LaRuSi3 (I4mm): calculated and measured properties

### Debye temperature
| source | value | notes |
|---|---|---|
| experiment | 439 K | polycrystal, calorimetric, low-temperature specific heat |
| r²SCAN | 419 K | calculated |

### Band gap
| source | value | notes |
|---|---|---|
| experiment | 0 eV | a metal, no gap |
| LDA | 0.00 eV | calculated |
| HSE06 | 0.00 eV | calculated |
| PBEsol+SOC | 0.00 eV | calculated |
| RPBE | 0.00 eV | calculated |
| mBEEF | 0.00 eV | calculated |
| LAK | 0.00 eV | calculated |
| r²SCAN | 0.00 eV | calculated |
| vdW-DF2 | 0.00 eV | calculated |
| WC | 0.00 eV | calculated |
| PBEsol | 0.00 eV | calculated |
| PBE | 0.00 eV | calculated |
| rev-vdW-DF2 | 0.00 eV | calculated |
| r2SCAN+rVV10 | 0.00 eV | calculated |
| HSE12s | 0.00 eV | calculated |

### Lattice constant a
| source | value | notes |
|---|---|---|
| experiment | 4.264 Å | single crystal, 300 K, single-crystal X-ray diffraction |
| experiment | 4.26 Å | tetragonal BaNiSn3 type, powder X-ray diffraction |
| experiment | 4.263 Å | BaNiSn3-type tetragonal, powder X-ray diffraction |
| PBE | 4.269 Å | calculated |
| PBEsol | 4.225 Å | calculated |
| r²SCAN | 4.26 Å | calculated |

### Lattice constant c
| source | value | notes |
|---|---|---|
| experiment | 9.953 Å | single crystal, 300 K, single-crystal X-ray diffraction |
| experiment | 9.944 Å | BaNiSn3-type tetragonal, powder X-ray diffraction |
| experiment | 9.938 Å | tetragonal BaNiSn3 type, powder X-ray diffraction |
| PBEsol | 9.906 Å | calculated |
| PBE | 9.993 Å | calculated |
| r²SCAN | 9.985 Å | calculated |